Compound & Space group & lab value & Method & Result \\
\hline
rhombohedral CsH$_{3}$F$_{4}$ & R3c & - & an optimally tuned hybrid (PBE-based, with a spin-orbit correction) & calculated difference between the minimum direct gap and the fundamental gap with the optimally tuned hybrid functional 0.00 eV \\
La2Bi & I4/mmm & - & r2SCAN+rVV10 & cell volume per atom 33.9 Å³ per atom \\
orthorhombic ferrous orthophosphate & Pbca & Fe3(PO4)2 (P21/c): volume = 11.52 Å³/atom (60 K, diffraction) & r2SCAN+U & cell volume per atom 12.8 Å³ per atom \\
rhombohedral Tl$_{2}$SnTe$_{2}$ & R$\bar{3}$m & - & DFT-HSE06 & calculated band gap 0.24 eV \\